CdTe2Zn (space group #115) by PBEsol+D3(BJ) → V/N 29.8 A^3/atom
AsLaPt (space group #187) by rSCAN → electronic density of states near the Fermi level (within about 0.2 eV) 0.319 states/eV per atom, avg. Fermi velocity vF 3.470 10⁵ m/s
Ca2CuZn3 (space group #166) by HSE (remark: without LO-TO splitting) → top zone-centre optical mode 201 1/cm
S4Te2Ti3 (space group #164) by rVV10 (remark: without LO-TO splitting) → top zone-centre optical mode 353 1/cm
MoPtRhTa (space group #47) by BEEF-vdW → computed electronic band gap 0.00 eV
AgSn2 (space group #140), keeping the AgIn2 lattice by DFT-LDA → electronic density of states near the Fermi level (within about 0.2 eV) 0.376 states/eV per atom
Ti2ZrS4Se2 (space group P3m1), -1% biaxial strain in the (0001) plane by r2SCAN+D3(BJ) → computed electronic band gap 0.00 eV
YCuGa5 (space group P4/mmm) by HSE → V/N 18.1 A^3/atom
INaO6Sr2 (space group #148) by r²SCAN (remark: without LO-TO splitting) → top zone-centre optical mode 733 1/cm [observed: INaO6Sr2 (P21/c): highest zone-centre phonon 722 cm⁻¹ (powder, Raman)]
In2Al2P3As (space group R3m), -1% uniaxial strain along [0001] by GGA-PBEsol (remark: without LO-TO splitting) → top zone-centre optical mode 440 1/cm
AlGa3P4 (space group #156) by GGA-PBEsol (remark: doubtful) → c-axis phonon thermal conductivity κph at T = 300 K 45.55 W m⁻¹ K⁻¹
Al2BP3 (space group #156), uniaxial [0001] strain of +3%, laterally clamped by WC → strain energy 11.17 meV/atom, axial stress under uniaxial loading (tensile positive) 6.655 GPa
As2CaNiV (space group #119) by MACE-MPA-0 (machine-learned potential) → Hill-averaged shear modulus GH 22.09 GPa, aggregate Young's modulus Y (VRH) 58.77 GPa, c11 108.6 GPa, c12 56.42 GPa, c13 43.01 GPa, c33 56.58 GPa
AlCu4Ti (space group #65) by TM (remark: doubtful: it includes the strain energy of another functional's geometry) → heat of formation -0.20 eV atom⁻¹
AlMoNbTi (space group #99), [001], [110] shear strain component = +5.4% by GGA-PBEsol (remark: without LO-TO splitting) → top zone-centre optical mode 327 1/cm
Nb3O8W (space group #221), +0.8% axial strain in the [111] direction by SevenNet-l3i5 (machine-learned potential) → V/N 10.7 A^3/atom
AlCsF4 (space group #123) by RPA@r2SCAN → heat of formation -3.63 eV atom⁻¹
AlHfIr2 (space group Fm-3m) by SOGGA11 → electronic density of states near the Fermi level (within about 0.2 eV) 0.882 states/eV per atom, avg. Fermi velocity vF 3.226 10⁵ m/s, direction-averaged Drude plasma frequency 4.875 eV, (ρλ)_avg over directions 8.251 10⁻¹⁶ Ω m²
Ca2RuRhGe2 (space group P-4m2) by GGA-PBEsol → crystallographic density Dx 5.955 g cm⁻³, average distance from each atom to its closest neighbor 2.658 Å, cell parameter a 4.221 Å, c 6.721 Å, Ca-site bond length averaged over the 8 nearest neighbours 3.059 Å
AuTiZn2 (space group #225) by MACE-MPA-0 (machine-learned potential) (remark: without LO-TO splitting) → top zone-centre optical mode 198 1/cm
AlAuZr (space group #187) by GAM → V/N 18.6 A^3/atom
Cd2HgZnSe3S (space group Pmm2) by r²SCAN → highest Gamma-point phonon wavenumber of the calculated cell 265.0 1/cm, ΔH_mix relative to Cd2HgZnSe4 (Pmm2) and Cd2HgZnS4 (Pmm2) 2.984 meV/atom
HfS4Sn (space group #82) by SOGGA11-X → computed min. direct gap 4.545 eV
AlInMgSe4 (space group #74) by r2SCAN+D3(BJ) (remark: doubtful) → hole effective mass (harmonic mean over directions) 0.694 m_0